Simulation summary

DFT-PBEsol run on CoPt2NiSi2 (R3m) finished: density of states within about 0.2 eV of the Fermi energy = 0.668 states/eV per atom
DFT-PBE run on BFe2Sb (P2_1) finished: heat of formation = 0.2 eV atom⁻¹
DFT-PBE run on CaAl2ZrO6 (R32) finished: heat of formation = -3.1 eV atom⁻¹
DFT-PBEsol run on MoW3 (C2/m), R-3m atomic arrangement finished: ρ_calc = 17.23 g/cm^3, average nearest-neighbor distance = 2.725 Å
MACE-MPA-0 (machine-learned potential) run on GeO8Si2Sn (R3m) finished: heat of formation = -2.2 eV atom⁻¹
DFT-PBEsol run on AsGa2Sb (P-4m2) finished: heat of formation = -0.2 eV atom⁻¹
DFT-PBE run on AlInO6Sc2 (R3) finished: ρ_calc = 4.800 g/cm^3, average nearest-neighbor distance = 2.000 Å, length of lattice vector a = 5.297 Å, cell length c = 14.00 Å, mean In-site bond distance (CN = 6) = 2.213 Å
DFT-PBE run on CuOTeY (Pmm2) finished: heat of formation = -1.5 eV atom⁻¹
DFT (LDA) run on Ge3Pd4Si (Pm) finished: density of states within about 0.2 eV of the Fermi energy = 0.291 states/eV per atom
DFT (r2SCAN) run on ScAl3C3 (P63/mmc), +1% uniaxial strain along [0001], other dimensions held finished: calculated energy gap = 0.3 eV
PET-OMat-S (machine-learned potential) run on CN4Nb4Ti (C2/m) finished: mean atomic volume = 11 Å³/atom
DFT-PBEsol run on CMg2OSr (P3m1), (10-10)-plane biaxial strain: -2.4%, cell clamped out of plane finished: lowest ω_opt(Γ) (< 0 if imaginary) = 136.4 cm⁻¹
PET-OMAD-S (machine-learned potential) run on CGeHfSn (P3m1) finished: heat of formation = 0.4 eV atom⁻¹
DFT-PBE run on wurtzite CuI, under uniaxial strain of +2% in the [0001] direction finished: length of lattice vector a = 4.266 Å, cell length c = 7.200 Å, ρ_calc = 5.573 g/cm^3, average nearest-neighbor distance = 2.640 Å, shortest I–X distance (X in the first shell) = 2.640 Å, longest I–X distance (X = first-shell neighbor) = 2.650 Å [experiment: unstrained CuI (marshite, F-43m): density 5.63 g/cm³; unstrained CuI (wurtzite, P63mc): a = 4.31 Å (298 K)]
LDA (VWN) run on ZrTiMo2Si4 (Pmm2), +1% uniaxial strain along [001] finished: calculated energy gap = 0.0 eV
Stillinger-Weber (force field) run on Hg2SSe (P3m1), (0001) plane strained biaxially by -0.75% finished: strain-induced change in total energy = 0.934 meV atom⁻¹, avg. in-plane stress (+ = tension) = -0.752 GPa
PBE+D3 run on C2SiSn (P-4m2) finished: mean atomic volume = 13 Å³/atom
DFT (r2SCAN) run on BN2Sb (R3m) finished: density of states within about 0.2 eV of the Fermi energy = 0.218 states/eV per atom, mean carrier speed at the Fermi energy = 5.144 10⁵ m/s
MEAM (force field) run on TiV (P-6m2) finished: mean atomic volume = 16 Å³/atom
DFT-PBE run on Ag2Mg (Cmcm) (remark: doubtful: it includes the strain energy of another functional's geometry) finished: relative energy E_rel (reference: Fd-3m structure) = -90.49 meV atom⁻¹
DFT-PBE run on Ge2Ir3Ni5Si6 (Pm), (001) plane strained biaxially by -2% finished: density of states within about 0.4 eV of the Fermi energy = 0.303 states/eV per atom, strain-induced change in total energy = 9.529 meV atom⁻¹, avg. in-plane stress (+ = tension) = -5.737 GPa
DFT-PBEsol run on Co2OTe (P3m1), under uniaxial strain of +3.6% in the [11-20] direction finished: mean atomic volume = 15 Å³/atom
PBE+D2 run on MgNaSb (P4/nmm), (001)-plane biaxial strain: -3.6%, cell clamped out of plane finished: calculated energy gap = 0.9 eV
SCAN run on BiGeS4Sb (R3m) (remark: doubtful: the gap is so narrow that the bands may be inverted) finished: harmonic average of the effective mass of holes over crystal directions = 0.382 m_0
SCAN run on SeTe3Zn4 (I-42m) finished: harmonic average of the effective mass of holes over crystal directions = 0.220 m_0
DFT-PBEsol run on tetragonal O3PbTi (P4mm) finished: lowest ω_opt(Γ) (< 0 if imaginary) = 89.51 cm⁻¹, orientationally averaged electronic relative permittivity εr,∞ = 7.184, directionally averaged long-wavelength refractive index = 2.680, refractive index difference ne − no = -0.111 [experiment: electronic permittivity 7 (300 K), refractive index 2.75 (tetragonal, at 589 nm)]
DFT-PBEsol run on HfO8SiTi2 (Pmmm), at 5 GPa finished: mean atomic volume = 10 Å³/atom
DFT-PBEsol run on MnSe (P6_3/mmc) finished: length of lattice vector a = 3.683 Å, cell length c = 6.041 Å, ρ_calc = 6.265 g/cm^3, average nearest-neighbor distance = 2.608 Å [experiment: a = 3.87, c = 6.3 Å (NiAs type, powder, 4.2 K, neutron diffraction); MnSe (Fm-3m): density 5.55 g/cm³ (288 K)]
DFT-PBE run on epsilon-FeSi, under uniaxial strain of +0.8% in the [001] direction finished: strain-induced change in total energy = 0.650 meV atom⁻¹, σ_uniaxial (tensile > 0) = 2.436 GPa
DFT-PBEsol run on ScAlN2 (P3m1), on the lattice of ScGaN2 finished: static relative permittivity = 12
SevenNet-0 (machine-learned potential) run on As5Ga2In4P (C2), (001)-plane biaxial strain: +1.5%, cell clamped out of plane finished: strain-induced change in total energy = 3.846 meV atom⁻¹, avg. in-plane stress (+ = tension) = 1.468 GPa
PET-MAD-S 1.6 (machine-learned potential) run on rutile IrO2, under uniaxial strain of -2.4% in the [100] direction finished: mean atomic volume = 11 Å³/atom [experiment: unstrained IrO2 (P42/mnm): volume 10.68 Å³/atom (diffraction)]